Computed values

1. Li<sub>6</sub>AsO<sub>5</sub>I in F-43m: vdW-DF2 softest optical mode frequency at q = 0 (negative if unstable) 105.5 cm-1
2. Sr<sub>2</sub>AgSi in Amm2: DFT-PBEsol softest optical mode frequency at q = 0 (negative if unstable) 70.62 cm-1, λ<sub>e</sub>-ph 0.292, mean free path of electrons at 300 K 6.209 nm
3. GaAlPSb in Pmm2: DFT (LDA) softest optical mode frequency at q = 0 (negative if unstable) 74.15 cm-1
4. NiPd<sub>5</sub>Ag<sub>2</sub> in P2/m, lattice fixed to that of Pd<sub>5</sub>PtAg<sub>2</sub>: DFT-PBEsol softest optical mode frequency at q = 0 (negative if unstable) 57.51 cm-1
5. Zr<sub>3</sub>Mn<sub>2</sub>Pd in P4/mmm: SevenNet-0 (machine-learned potential) softest optical mode frequency at q = 0 (negative if unstable) 66.66 cm-1
6. SiSn in P63mc, -1% biaxial strain in the (0001) plane: DFT-PBEsol softest optical mode frequency at q = 0 (negative if unstable) 28.32 cm-1
7. BSi<sub>2</sub>As in I-42d: DFT-r2SCAN softest optical mode frequency at q = 0 (negative if unstable) 158.3 cm-1
8. VRu<sub>2</sub> in Immm, +0.8% equibiaxial strain in (100): MACE-MPA-0 (machine-learned potential) softest optical mode frequency at q = 0 (negative if unstable) 48.04 cm-1
9. AlB3P2Sb2 in Cmm2: PET-MAD-S 1.6 (machine-learned potential) softest optical mode frequency at q = 0 (negative if unstable) 97.80 cm-1
10. Sn<sub>3</sub>Ge<sub>6</sub>Si in R3m: PET-OMat-S (machine-learned potential) softest optical mode frequency at q = 0 (negative if unstable) 32.43 cm-1
11. ε-indium monoselenide, +1.2% equibiaxial strain in (0001): r2SCAN+D3(BJ) softest optical mode frequency at q = 0 (negative if unstable) 18.33 cm-1
12. Cu<sub>2</sub>Tl<sub>2</sub>STe<sub>3</sub> in C2: DFT-PBEsol softest optical mode frequency at q = 0 (negative if unstable) 39.30 cm-1
13. CaNi<sub>2</sub>InZn<sub>2</sub> in P-3m1: DFT-HSE06 softest optical mode frequency at q = 0 (negative if unstable) 90.52 cm-1
14. B<sub>3</sub>N<sub>2</sub>P in C222, under 1.5 GPa pressure: DFT-r2SCAN softest optical mode frequency at q = 0 (negative if unstable) 371.7 cm-1, lattice thermal conductivity at 300 K, averaged over x, y and z 89.42 W/m·K, Tr(κ<sub>L</sub>)/3 at 300 K with zero isotopic mass variance 94.95 W/m·K
15. CaF2-type nickel disilicide, +2% equibiaxial strain in (001): DFT-HSE06 softest optical mode frequency at q = 0 (negative if unstable) 301.8 cm-1
16. Ruddlesden–Popper Sr<sub>3</sub>Ti<sub>2</sub>O<sub>7</sub> in I4/mmm, +1.6% (001) biaxial strain, out-of-plane dimension fixed: r2SCAN+D3(BJ)-ATM softest optical mode frequency at q = 0 (negative if unstable) -88.68 cm-1, mean high-frequency relative permittivity 4.894, static refractive index n(0) averaged over directions 2.212, optical birefringence (extraordinary minus ordinary) -0.037; vs experiment: unstrained Sr3Ti2O7 (I4/mmm): electronic permittivity = 4.7 (powder, infrared reflectivity fit)